{"formula": "CaHgCl4", "sg": "No. 125", "xc": "r2SCAN+rVV10", "magnetic moment per atom [μ_B/atom]": 0.00}
{"formula": "MgPd2Sn", "sg": "No. 225", "xc": "DFT-PBE", "density [g/cm3]": 8.59, "signed distance to the hull of all other phases (positive above) [meV/atom]": -44, "E_coh [eV/atom]": 3.69, "electronic DOS g(EF) [per eV per atom]": 0.36}
{"formula": "LiMg3Ge", "sg": "No. 129", "xc": "DFT-r2SCAN", "ΔHf [eV/atom]": -0.17}
{"formula": "Ti2BN", "sg": "No. 63", "xc": "DFT-r2SCAN", "density [g/cm3]": 4.96, "signed distance to the hull of all other phases (positive above) [meV/atom]": 18, "E_coh [eV/atom]": 6.52, "electronic DOS g(EF) [per eV per atom]": 0.35}
{"formula": "RhPo3", "sg": "No. 62", "xc": "r2SCAN+D4", "current spin polarisation (positive for majority spin) [%]": 0.0, "rms Fermi velocity [10⁵ m/s]": 4.60, "lowest intraband plasma frequency over all polarization directions [eV]": 1.68, "largest principal plasma frequency [eV]": 4.10, "electron mean free path–resistivity product λρ_0 [10⁻¹⁶ Ω m²]": 30.0, "product of bulk resistivity and mean free path along the most favourable axis [10⁻¹⁶ Ω m²]": 15.4}
{"formula": "MgCl2·2H2O", "sg": "C2/m", "xc": "r2SCAN+rVV10", "V/N [Å³/atom]": 12.2, "expt.": "volume 12.65 Å³/atom (298 K, diffraction)"}
{"formula": "Ca2SnPBr5", "sg": "No. 156", "xc": "r2SCAN+rVV10", "V/N [Å³/atom]": 31.2}
{"formula": "SnO2", "sg": "C2/m", "xc": "DFT (LDA)", "magnetic moment per atom [μ_B/atom]": 0.00}
{"formula": "HgZn2", "sg": "P6/mmm", "xc": "r2SCAN+rVV10", "density [g/cm3]": 10.22, "signed distance to the hull of all other phases (positive above) [meV/atom]": 184, "E_coh [eV/atom]": 1.19, "electronic DOS g(EF) [per eV per atom]": 0.26}
{"formula": "NaSbTe2", "sg": "No. 9", "xc": "DFT-HSE06", "theoretical energy gap [eV]": 0.77, "expt.": "NaSbTe2 (alloy, Fm-3m): band gap 0.47 eV"}
{"formula": "LiMgPdSi", "sg": "No. 216", "xc": "DFT-r2SCAN", "logarithmic average phonon frequency ω_log in r2SCAN [meV]": 16.4, "London magnetic penetration depth of the defect-free crystal from r2SCAN [nm]": 36, "ξ_clean (r²SCAN) [nm]": 1607, "λ⟨ω²⟩ (r2SCAN) [meV²]": 247}
{"formula": "GaAl2AsS3", "sg": "No. 25", "xc": "DFT-HSE06", "theoretical lowest direct bandgap [eV]": 2.87}